Task: estimate the PBEsol result for a (010)-oriented CsCo3O6 surface [C2/m, #12] (8.4 Å film).
Answer: maximum spin magnetic moment on a single atom 1.794 μ_B, N(E) within ~0.2 eV of EF 0.720 states/eV per atom and near-EF spin polarization -57.29 %

Experiment gives Mn3WO6 (R3) an ordered moment of 4.4 μB (Ni3TeO6-type, for Mn, 5 K, neutron powder diffraction).
Task: estimate the TASK result for Mn3WO6 [R3, #146].
Answer: maximum spin magnetic moment on a single atom 4.581 μ_B

Q: What does HISS give for a (100)-oriented europium dicarbide surface [I4/mmm, #139] (7.6 Å film)?
A: The maximum spin magnetic moment on a single atom is 6.853 μ_B.

Task: estimate the HSE06 result for MoInO4 [P21/c].
Answer: maximum spin magnetic moment on a single atom 0.896 μ_B

Task: estimate the PBEsol+SOC result for NaCeSe2 [R-3m, #166] (remark: doubtful: the moment doesn't fit the electron count, so bands are partly filled on this k-mesh).
Answer: maximum spin magnetic moment on a single atom 0.884 μ_B and largest orbital moment magnitude on any atom 0.863 μ_B

Task: estimate the r2SCAN result for Re substituting for Ta (3-fold site) in hexagonal perovskite Ba5Ta4O15 (1 in 4) (remark: doubtful: differences from other cells or methods may come from unequal k-meshes, smearings or other settings).
Answer: maximum spin magnetic moment on a single atom 0.883 μ_B

Q: What does r2SCAN+D3(BJ) give for the (100) surface of Sr2CuGe2O7 [P-421m] (8.3 Å film)?
A: The maximum spin magnetic moment on a single atom is 0.575 μ_B.

Task: estimate the TM result for neutral interstitial Li in LaOH [F-43m, #216] (24-atom cell).
Answer: maximum spin magnetic moment on a single atom 0.147 μ_B

When NiMoO4 (C2/m) is measured, the ordered moment is 1.62 μB (for Ni, 1.5 K, neutron powder diffraction).
Task: estimate the LDA result for wolframite-type nickel(II) molybdate (remark: not the ground state).
Answer: maximum spin magnetic moment on a single atom 1.457 μ_B

Q: What does r2SCAN give for the (10-10) surface of Fe2Co3Ge [P-3m1] (3.4 Å film)?
A: The maximum spin magnetic moment on a single atom is 3.151 μ_B.

Q: What does SOGGA give for a (010)-oriented NaMn3O6 surface [C2/m, #12] (8.4 Å film)?
A: The maximum spin magnetic moment on a single atom is 3.522 μ_B.

Q: What does TM give for the (11-20) surface of CrN2 [P-6m2] (9.4 Å film) (remark: doubtful)?
A: The maximum spin magnetic moment on a single atom is 2.475 μ_B.

Task: estimate the AM05 result for a slab model of the (001) surface of Ni2PtF8 (about 8 Å thick (on the ordered crystal's own axes)) (remark: not the ground state).
Answer: maximum spin magnetic moment on a single atom 1.624 μ_B

Task: estimate the r2SCAN result for Cd11InHg4Zn8S24 [P3m1, #156] (remark: doubtful: the moment doesn't fit the electron count, so bands are partly filled on this k-mesh).
Answer: maximum spin magnetic moment on a single atom 0.094 μ_B

Experimentally, HoAu2 (I4/mmm) has an ordered moment of 6.4 μB (for Ho, neutron powder diffraction).
Q: What does PBEsol+SOC give for HoAu2 [I4/mmm, #139]?
A: The maximum spin magnetic moment on a single atom is 3.488 μ_B and the largest orbital moment magnitude on any atom is 3.591 μ_B.

Q: What does WC give for a (010)-oriented KRuO3 surface [P21/c, #14] (8.2 Å film)?
A: The maximum spin magnetic moment on a single atom is 0.517 μ_B.